Simulation summary

compound & symmetry & case & theory & remark & result & measured \\
\hline
SnCe3O8 & C2/m & - & DFT-PBEsol & - & Debye temperature from elastic constants 416.7 K & - \\
SnHfZn2O6 & R3 & - & DFT-PBE & - & formation enthalpy -2.08 eV per atom & - \\
MgGeV2O8 & Amm2 & - & DFT-PBEsol & doubtful: it includes the strain energy of another functional's geometry & formation enthalpy -2.06 eV per atom & - \\
Sc2ZnSi & P4/mmm & - & DFT-PBEsol & - & average volume per atom 17.6 Å³ per atom & - \\
Na3As & Fm-3m & -0.5% uniaxial strain along [110] & DFT-PBEsol & - & calculated bandgap 0.22 eV & - \\
Mo4S4Se3Te & P3m1 & (0001) plane strained biaxially by +0.75% & PBE+D3(BJ) & - & average volume per atom 19.1 Å³ per atom & - \\
NbRuBa2O6 & P4/mmm & (110) plane strained biaxially by -1.5% & DFT (LDA) & - & net spin moment 0.03 μ_B/atom & - \\
ZrO2 & P42/nmc & +3% uniaxial strain along [110] & DFT-PBEsol & without LO-TO splitting & highest optical phonon frequency at Γ 632 cm⁻¹ & unstrained ZrO2 (tetragonal, P42/nmc): highest zone-centre phonon 648 cm⁻¹ (powder, Raman spectroscopy) \\